DFT results

wurtzite InP [P63mc] by PBEsol -> volume 25.4 Å³ per atom [measured: InP (F-43m): volume 25.03 Å³/atom (diffraction)]
GaS, atomically thin sheet by PBEsol -> mean electron effective mass 0.51 electron masses
Bi$_{3}$GeScSe$_{7}$ [P3m1] by rev-vdW-DF2 -> calculated smallest direct gap 0.581 eV
Bi2RuAlO6 [Fm-3m], at 2 GPa by PBE (remark: doubtful) -> largest spin moment on one atom 0.396 μB
SeSnTe, atomically thin sheet by PBEsol (remark: doubtful) -> work function 5.07 eV
moschelite (HgI), under uniaxial strain of +1.5% in the [100] direction by BLYP+D3(BJ) -> calculated smallest direct gap 1.342 eV
AsFLi$_{4}$ [R$\bar{3}$m] by PET-MAD-S 1.6 (machine-learned potential) (remark: without LO-TO splitting) -> highest zone-center phonon frequency 628 cm⁻¹
N$_{8}$Pb$_{3}$Si$_{3}$ [P$\bar{6}$] by PET-OMAD-S (machine-learned potential) -> bulk modulus 113 GPa
ordered Sc$_{0.4}$In$_{0.4}$Al$_{0.2}$N [C2/m], under uniaxial strain of -0.75% in the [010] direction by r2SCAN (remark: doubtful) -> hole mass (harmonic mean over directions) 0.732 m_e
zinc blende BP [F$\bar{4}$3m] by PBE0@PBE -> calculated band gap 2.62 eV [measured: band gap 2.0 eV (zinc blende)]
ordered Hf$_{0.25}$Ti$_{0.75}$O$_{2}$ [Immm] by PBEsol -> volume 10.9 Å³ per atom
Ba$_{2}$LaO$_{6}$Ru [C2/m], under 5 GPa by HSE06@PBE -> calculated band gap 2.13 eV
ordered Mg$_{0.5}$Zn$_{0.5}$O [Cm], under uniaxial strain of -2.4% in the [010] direction by TPSS -> calculated band gap 1.83 eV [measured: Mg0.5Zn0.5O (alloy, P63mc): band gap 4.5 eV (film)]
LaN [Fm$\bar{3}$m], lattice fixed to that of TmN by PW91 -> density of states within about 0.2 eV of the Fermi level 0.366 states/eV per atom
ordered Sc$_{0.75}$In$_{0.25}$N [C2/m], (001) plane strained biaxially by +0.75% by PBE -> mean electron effective mass 0.50 electron masses
CoNi3Si8 [R-3m], +1% biaxial strain in the (0001) plane by PBE -> lattice constant a 3.863 Å, lattice constant c 37.25 Å, density 4.757 g/cm³, mean distance to the nearest neighbour 2.328 Å, shortest distance from Si to its first shell of neighbours 2.285 Å, longest distance from Si to its first shell of neighbours 2.726 Å
ZrTi3O8 [Cmmm], -1.6% biaxial strain in the (010) plane by PBE -> hole mass (harmonic mean over directions) 2.918 m_e, energy relative to the unstrained cell 11.30 meV/atom, mean in-plane stress, positive in tension -9.979 GPa
L12 Ni3Fe [Pm-3m], at 7.5 GPa by r2SCAN -> density of states within about 0.2 eV of the Fermi level 0.585 states/eV per atom, mean Fermi velocity 3.851 10⁵ m/s, spin polarisation near the Fermi level -57.51 %, largest spin moment on one atom 3.130 μB [measured: Ni3Fe (Pm-3m) at ambient pressure: ordered moment 2.97 μB (for Fe, neutron diffraction)]
CaO$_{4}$Te [P6$_{2}$22] by PBEsol -> volume 18.3 Å³ per atom [measured: CaO4Te (Pna21): volume 16.87 Å³/atom (293 K, diffraction)]
Cd$_{2}$Te$_{3}$Zn [P3m1], (0001) plane strained biaxially by -2.4% by PBE -> lattice constant a 4.463 Å, lattice constant c 11.45 Å, density 5.660 g/cm³, mean distance to the nearest neighbour 2.748 Å, shortest distance from Cd to its first shell of neighbours 2.809 Å, longest distance from Cd to its first shell of neighbours 2.849 Å
CaCdGe [P-62m] by revPBE -> density of states within about 0.2 eV of the Fermi level 0.082 states/eV per atom
MoN$_{6}$W$_{5}$ [Pmm2] by PBE -> volume 10.4 Å³ per atom
ordered Sn$_{0.25}$Ge$_{0.75}$S$_{0.5}$Se$_{0.5}$ [Pm] by PBE -> mean electron effective mass 0.22 electron masses
Hg$_{4}$PbSeTe$_{4}$ [R3m] by r2SCAN -> formation energy -0.20 eV per atom